First-principles data

Sn<sub>3</sub>HfS<sub>8</sub> [Cm, no. 8], Sb<sub>Sn</sub> (site 3 of 3), 1 in 6 by r2SCAN+D3(BJ) → substitutional energy 1.14 eV
molybdenum monoboride [I4<sub>1</sub>/amd, no. 141] by r2SCAN meta-GGA (remark: doubtful: it includes the strain energy of another functional's geometry) → heat of formation -0.52 eV/atom [lab value: formation enthalpy = -103.9 kJ/mol (powder, 298 K)]
SnGeSe<sub>2</sub> [P2<sub>1</sub>/m, no. 11], two-dimensional crystal, 2 layers by DFT (PBEsol) → EA 4.14 eV
CuPt-ordered GaAlAs<sub>2</sub>(11-20), 4.0 Å film by DFT (PBE) → EA 3.71 eV